Cs5GeAs3 (Pnma): theory against experiment

Volume
- calculated, DFT-HSE06: 40.84 Å³/atom
- calculated, DFT-r2SCAN: 40.05 Å³/atom
- calculated, r²SCAN+rVV10: 38.42 Å³/atom
- measured: 39.18 Å³/atom (diffraction)